Computed values

| compound | space group | method | static permittivity | experiment |
|---|---|---|---|---|
| Na4SrAs2 | R-3m | r2SCAN+rVV10 | 17 | - |
| BeLa₂BaO₅ | I4/mcm | DFT (r2SCAN) | 26 | - |
| perovskite holmium scandate | - | DFT (r2SCAN) | 26 | HoScO3 (Pnma): static permittivity = 32 (film, along b, microwave microscopy) |
| TlBiTe₂ (thallium bismuth telluride) | R-3m | r2SCAN+rVV10 | 95 | - |
| Ag₂ThP₂ | P-3m1 | DFT (r2SCAN) | 24 | - |
| NaAsF₆ (sodium hexafluoroarsenate) | R-3 | r2SCAN+rVV10 | 4 | - |
| ScAgSe₂ | R-3m | r2SCAN+rVV10 | 25 | - |
| NaYF₄ (sodium yttrium fluoride) | P4/mmm | DFT (r2SCAN) | 7 | - |
| Mg₅Ca₇Te₄O₂₄ | R3 | DFT (r2SCAN) | 15 | - |
| Y₂Br₃ (yttrium sesquibromide) | C2/m | r2SCAN+rVV10 | 10 | - |
| Ra2SrCl6 | P-62m | r2SCAN+rVV10 | 9 | - |
| ordered KTa₀.₅Nb₀.₅O₃ | R3m | DFT (r2SCAN) | 63 | KTa0.5Nb0.5O3 (alloy): static permittivity = 290 (at 12.5 GHz, 350 nm film on R-plane sapphire, resonant cavity) |
| CsTaWO6 | R3m | DFT (r2SCAN) | 18 | - |
| NiSi3P4 | P-43m | DFT (r2SCAN) | 20 | - |
| TiNa₂O₃ | C2/m | hybrid DFT (HSE06) | 34 | - |
| NbMoO₆H | Pc | DFT (r2SCAN) | 28 | - |
| wurtzite-stannite ZnAg₂GeS₄ | - | r2SCAN+rVV10 | 9 | - |
| SrC₄O₄ (strontium squarate) | C2/c | DFT (r2SCAN) | 7 | - |
| TiLi₂Cs₂O₄ | P-1 | hybrid DFT (HSE06) | 10 | - |
| HfRaS₃ | I4/mcm | r2SCAN+rVV10 | 53 | - |
| CsV₃O₁₂Te₂ | P6₃ | DFT (r2SCAN) | 13 | - |
| RbHgGeF7 | Cmcm | DFT (r2SCAN) | 6 | - |
| Ca₃Bi₂ (calcium bismuthide) | P-3m1 | DFT (r2SCAN) | 16 | - |
| BiPb₂TlTe₄ | C2/m | r2SCAN+rVV10 | 142 | - |